Computed values

We ran DFT-PBE on Ga2AlP2As in P3m1 (-1.2% biaxial strain in the (0001) plane) and found that its cell parameter a is 3.900 angstrom, its c-axis length is 19.45 angstrom, its crystal density is 3.932 g cm⁻³, its nearest-neighbor distance averaged over all atoms is 2.391 angstrom, its distance from aluminum to the closest atom in its first coordination shell is 2.385 angstrom and its longest Al–X distance (X = first-shell neighbor) is 2.473 angstrom.
We ran PBEsol+D3(BJ) on In8Te2Se3S3 in #8 (remark: doubtful: it includes the strain energy of another functional's geometry) and found that its formation enthalpy is -0.41 eV atom⁻¹.
We ran DFT-r2SCAN on Hf2ZrSiO8 in I-4m2 and found that its calculated band gap is 4.72 eV.
We ran DFT-PBEsol on NbBiTe5 in #6 (remark: doubtful) and found that its electron band mass is 1.96 mₑ.
When TaCo3Li2O8 in #166 is calculated with DFT-PBEsol, the harmonic average of the effective mass of holes over crystal directions is 2.505 mₑ.
When Cu7AgO4 in #166 is calculated with DFT-PBE, the volume per atom is 14.1 Å3/atom.
When cubic perovskite potassium manganese fluoride in #221 is calculated with DFT-PBEsol, the calculated band gap is 2.33 eV.
We ran rSCAN on Li4SrCTe in #160 (pressure: 3 GPa) and found that its calculated band gap is 0.19 eV.
We ran DFT-PBE on WCrO6 in Fm-3m (on the lattice of WMoO6) and found that its net magnetic moment μ is 0.03 μB per atom.
When a 2D sheet of NiIBr (both in-plane lattice constants changed by +4%) is calculated with DFT-PBEsol (remark: doubtful), the EA is 4.88 eV.
When B2NAs in #115 (biaxially strained by +0.5% in the (110) plane) is calculated with MACE-MPA-0+D3(BJ) (machine-learned potential) (remark: doubtful: it relaxed to a cell whose proportions differ from the given one's by over 8%), the strain energy is 0.585 meV/atom and the half-trace of the in-plane stress tensor (compression negative) is 1.986 GPa.
When vacancy-ordered double perovskite cesium tellurium chloride in #225 ([110] axis strained uniaxially by -0.5%) is calculated with DFT-PBEsol (remark: doubtful), the electron band mass is 0.61 mₑ.
We ran DFT-PBE on In3Ni2Pd in #160 (pressure: 4 GPa) and found that its density of states N(E) averaged over approximately EF ± 0.2 eV is 0.554 states/eV per atom.
When ordered GaP0.5Sb0.5 in #156 is calculated with LDA (VWN), the calculated band gap is 0.00 eV.
We ran revTPSS on ordered In0.5Ga0.5As in #156 ((0001)-plane biaxial strain: -1.5%, cell clamped out of plane) and found that its strain energy is 5.642 meV/atom and its half-trace of the in-plane stress tensor (compression negative) is -2.234 GPa.
When ordered Hf0.5Zr0.5W2 in #216 is calculated with PET-OMat-S (machine-learned potential), the volume per atom is 18.6 Å3/atom.
We ran DFT-PBEsol on γ-copper(I) iodide (biaxially strained by -0.75% in the (111) plane) (remark: without LO-TO splitting) and found that its highest Γ-point phonon frequency is 149 cm-1. As measured, unstrained CuI (F-43m) has a highest zone-centre phonon of 133 cm⁻¹ (single crystal, 80 K, Raman).
We ran DFT-r2SCAN on Hf2ZrBa3O9 in #164 and found that its polycrystalline shear modulus in the Voigt-Reuss-Hill approximation is 106.2 GPa, its VRH-averaged elastic modulus E is 263.3 GPa, its C11 is 305.7 GPa, its C12 is 95.33 GPa and its C13 is 104.3 GPa.
We ran DFT-PBEsol on Ge2SiN4 in #9 and found that its cell parameter a is 6.732 angstrom, its cell parameter along the b axis is 9.453 angstrom, its c-axis length is 5.790 angstrom, its crystal density is 5.075 g cm⁻³, its nearest-neighbor distance averaged over all atoms is 1.783 angstrom and its interaxial angle β in the conventional cell is 125.4 degrees.
We ran PBE+U on K3CoNiO4 in Cmcm and found that its formation enthalpy is -1.44 eV atom⁻¹.
We ran DFT-r2SCAN on InGa3S4 in P3m1 (remark: doubtful: it includes the strain energy of another functional's geometry) and found that its formation enthalpy is -0.73 eV atom⁻¹.
We ran vdW-DF-cx on Ge5Sn in #119 and found that its calculated band gap is 0.00 eV.
We ran DFT-r2SCAN on AgTa2 in #65 and found that its volume per atom is 17.6 Å3/atom.
We ran DFT-PBEsol on PdAu4Ag in #187 (pressure: 3 GPa) and found that its volume per atom is 16.7 Å3/atom.
We ran PBE+D3(BJ) on rocksalt rubidium bromide in #225 (biaxially strained by +1% in the (001) plane) and found that its electron band mass is 0.38 mₑ.
When wurtzite-derived magnesium germanium nitride (biaxially strained by -1.5% in the (001) plane) is calculated with PBEsol+D3, the electron band mass is 0.24 mₑ.
We ran SCAN on ordered Si0.3Ge0.7 in #160 (remark: doubtful: it includes the strain energy of another functional's geometry) and found that its formation enthalpy is 0.02 eV atom⁻¹.
We ran WC on HgPbTe2 in #166 (pressure: 4 GPa) and found that its density of states N(E) averaged over approximately EF ± 0.2 eV is 0.349 states/eV per atom and its average Fermi velocity is 7.414 10⁵ m/s.
When CuScS2 in #156 ([0001] axis strained uniaxially by -2.4%) is calculated with MACE-MPA-0 (machine-learned potential), the volume per atom is 18.2 Å3/atom. In experiments on unstrained CuScS2 (P3m1), the volume is 18.40 Å³/atom (diffraction).
When SnTiS4 in #156 is calculated with PBE+D3(BJ), the volume per atom is 20.6 Å3/atom.
We ran DFT-PBE on Zn4HgSe4Te in #44 ((001)-plane biaxial strain: +2.4%, cell clamped out of plane) and found that its calculated direct band gap is 0.274 eV.
We ran GW (G0W0@PBE) on wurtzite aluminum nitride (shear strain of +1.5% between the [0001] and [1-100] directions) and found that its calculated direct band gap is 5.776 eV. Experiment gives unstrained AlN (2H, P63mc) a band gap of 6.2 eV (300 K).